Computed values

In5C3N [P63mc] (+1.5% biaxial strain in the (10-10) plane, other dimensions held) was studied in vdW-DF2, where its strain energy equals 3.298 meV per atom and its mean in-plane stress σ$_{∥}$ (positive = tensile) equals 1.973 GPa. Within PET-MAD-S 1.6 (machine-learned potential), BeZnGe$_{2}$As$_{4}$ [I$\bar{4}$2m, #121] is found to have an elastic stiffness constant C$_{44}$ of 58.07 GPa, a ν$_{H}$ of 0.225, a longitudinal sound speed in the polycrystalline material of 5.024 km s⁻¹, a transverse acoustic velocity v$_{T}$ in polycrystalline form of 2.994 km s⁻¹ and a Debye temperature from elastic wave velocities of 356.4 K. Within GGA-PBEsol, Ta$_{5}$Ti$_{3}$ [Im$\bar{3}$m, #229] is found to have a DOS near E$_{F}$ (about ±0.2 eV) of 1.739 states/eV per atom, a Hill-averaged shear modulus G$_{H}$ of 42.19 GPa, a Hill-averaged Young's modulus of 116.9 GPa, an elastic stiffness constant C$_{11}$ of 213.3 GPa, an elastic stiffness constant C$_{12}$ of 147.9 GPa and an elastic stiffness constant C$_{44}$ of 50.03 GPa. Ti$_{2}$TaV$_{3}$C$_{4}$ [P$\bar{3}$m1, #164] (external pressure of 8 GPa) was studied in MACE-MPA-0 (machine-learned potential), where its atomic volume equals 11.3 Å3/atom. Ti$_{3}$MoAl$_{2}$ [P$\bar{3}$m1, #164] (-1.5% uniaxial strain parallel to [0001]) was studied in PET-OMAD-S (machine-learned potential), where its atomic volume equals 15.5 Å3/atom. Within HSE06 hybrid DFT, InSn$_{2}$TaO$_{6}$ [Fm$\bar{3}$m, #225] is found to have a strong-absorption edge at α = 10 × 10⁴ cm⁻¹ of 3.399 eV, a reflectance R at λ = 589 nm of 20.18 %, a refractive index at 589 nm of 2.631, a refractive index at 193 nm of 2.330 and an absorption index k at 193 nm of 2.470. Experiment gives unstrained TaSe2 (2H, P63/mmc) a density of 8.66 g/cm³. Experiment gives unstrained TaSe2 (4H(b), P63/mmc) a = 3.46, c = 25.18 Å. Within r²SCAN+D3(BJ), 4Hb-TaSe$_{2}$ (-2.4% equibiaxial strain in (10$\bar{1}$0)) is found to have a c lattice constant of 24.61 angstrom, a density of 8.914 g/cm³, a mean nearest-neighbour distance of 2.576 angstrom, a shortest Se–neighbor distance in the first coordination shell of 2.575 angstrom, a longest Se–neighbour distance in the first coordination sphere of 2.601 angstrom and a lattice strain perpendicular to the (10$\bar{1}$0) planes of 0.848 %. Within GFN1-xTB (tight binding), ordered Sn$_{0.5}$Ge$_{0.5}$ [Amm2, #38] is found to have an atomic volume of 20.2 Å3/atom. In$_{6}$AlSb$_{7}$ [R3m, #160] (-0.75% uniaxial strain parallel to [1$\bar{1}$00]) was studied in SevenNet-0 (machine-learned potential), where its strain energy equals 0.224 meV per atom and its uniaxial tensile stress (negative in compression) equals -0.270 GPa. Within r²SCAN+SOC, Nb$_{7}$Mo [P4/mmm, #123] is found to have a computed electronic band gap of 0.00 eV. In the lab, C6I6 (P21/c) shows a volume of 25.07 Å³/atom (100 K, diffraction). Within HSE06+D3, hexaiodobenzene (C$_{6}$I$_{6}$) is found to have an atomic volume of 27.0 Å3/atom. Within r2SCAN meta-GGA, ZrW2CrN2 [P4mm] is found to have an atomic volume of 12.0 Å3/atom. TeSe$_{3}$O$_{8}$ [Pm, #6] (+2% uniaxial strain parallel to [010]) was studied in r²SCAN+D3(BJ), where its optical transition energy (median) equals 7.034 eV, its strain energy equals 2.044 meV per atom and its uniaxial tensile stress (negative in compression) equals 2.523 GPa. Within PBEsol0, Mg$_{3}$Cd$_{2}$ZnSe$_{6}$ [P3m1, #156] is found to have a computed smallest direct gap of 2.717 eV. Within HSEsol, CdPb$_{2}$ZnO$_{4}$ [Imm2, #44] (external pressure of 5 GPa) is found to have a computed smallest direct gap of 2.193 eV. Within HSE06 hybrid DFT, cubic SrNbO$_{3}$ (external pressure of 10 GPa) is found to have a DOS near E$_{F}$ (about ±0.2 eV) of 0.161 states/eV per atom. RhCo$_{3}$C [Pm$\bar{3}$m, #221] was studied in PBEsol+DMFT, where its maximum long-time d-shell magnetic moment in the paramagnetic phase equals 0.514 Bohr magnetons, its largest instantaneous d-shell magnetic moment equals 1.552 Bohr magnetons and its quasiparticle mass renormalisation equals 1.845. Sn$_{2}$TiS$_{6}$ [P$\bar{3}$1m, #162] was studied in optPBE-vdW, where its ΔE$_{f}$ equals -0.76 eV per atom. Bi$_{6}$O$_{8}$S [R$\bar{3}$, #148] was studied in r²SCAN0, where its computed smallest direct gap equals 3.894 eV. Within vdW-DF2, RbNCO [R3m, #160] (cell parameters taken from KNCO) is found to have a computed smallest direct gap of 4.295 eV. Within mBJ, Rb3TcO4 [I-42m] (-1% uniaxial strain along [100]) is found to have a computed electronic band gap of 1.63 eV. K$_{5}$AgO$_{2}$Se [P4/mmm, #123] (+2% uniaxial strain parallel to [001]) was studied in HISS, where its computed electronic band gap equals 3.28 eV. Within HSE06 hybrid DFT, BaRuN$_{3}$ [Cmcm, #63] (cell parameters taken from CaRuN$_{3}$) is found to have a computed electronic band gap of 0.00 eV. Within r²SCAN+D3(BJ), Ta5S8 [C2/m] (at 4.5 GPa) is found to have a DOS near E$_{F}$ (about ±0.4 eV) of 0.301 states/eV per atom. Within HSE06 hybrid DFT, ordered Ge$_{0.5}$Si$_{0.5}$O$_{2}$ [Cmmm, #65] (cell parameters taken from SnSiO$_{4}$) is found to have a bulk modulus B$_{0}$ of 124 GPa. CuMn2O4 [Fd-3m] (spins up-up-down-down) was studied in MS2, where its DOS near E$_{F}$ (about ±0.4 eV) equals 0.312 states/eV per atom, its max. atomic spin moment m$_{s}$ equals 2.259 Bohr magnetons and its ΔE vs. the calculation with initially parallel spins equals 50.71 meV per Mn atom. TaNb$_{2}$MoC$_{4}$ [Cm, #8] (sheared by +1.8% between the [100] and [010] axes) was studied in HSEsol, where its computed electronic band gap equals 0.00 eV. Within HISS, CrAl [Fd$\bar{3}$m, #227] (+1.5% equibiaxial strain in (110)) is found to have a computed electronic band gap of 0.42 eV. Within GGA-PBEsol, Mn4SnC2As [P-6m2] (on the lattice of Mn4GeC2As) is found to have a net magnetic moment μ of 0.78 μB per atom. Within GGA-PBEsol, Mg3Cd3S4Se2 [P3m1] is found to have an electron effective mass of 0.17 m_e. Within MGGAC, LaCu$_{2}$AsP [Cmmm, #65] is found to have a DOS near E$_{F}$ (about ±0.4 eV) of 0.355 states/eV per atom. Lu$_{2}$AlNbO$_{7}$ [Cm, #8] was studied in r2SCAN meta-GGA, where its atomic volume equals 14.2 Å3/atom.